Computed values

cubic SrTiO$_3$ (Pm-3m, cubic) was studied in GW (G₀W₀@PBE), where its computed smallest direct gap equals 3.752 eV. Measurements on it find a smallest direct gap of 3.75 eV (perovskite, ellipsometry).